First-principles data

Within PBEsol, V4C3N (Pm-3m) is found to have a volume of 8.7 Å³ per atom.

epsilon-Ag3Sn (Pmmn) was studied in MACE-MPA-0 (machine-learned potential), where its volume equals 19.5 Å³ per atom. Experiment gives it a volume of 18.49 Å³/atom (diffraction).

Within LDA, HfMoN2 (P-3m1) (-1% equibiaxial strain in (0001)) is found to have a volume of 10.3 Å³ per atom.

HgPtF6 (R-3m) was studied in PBEsol (remark: doubtful), where its volume equals 15.3 Å³ per atom.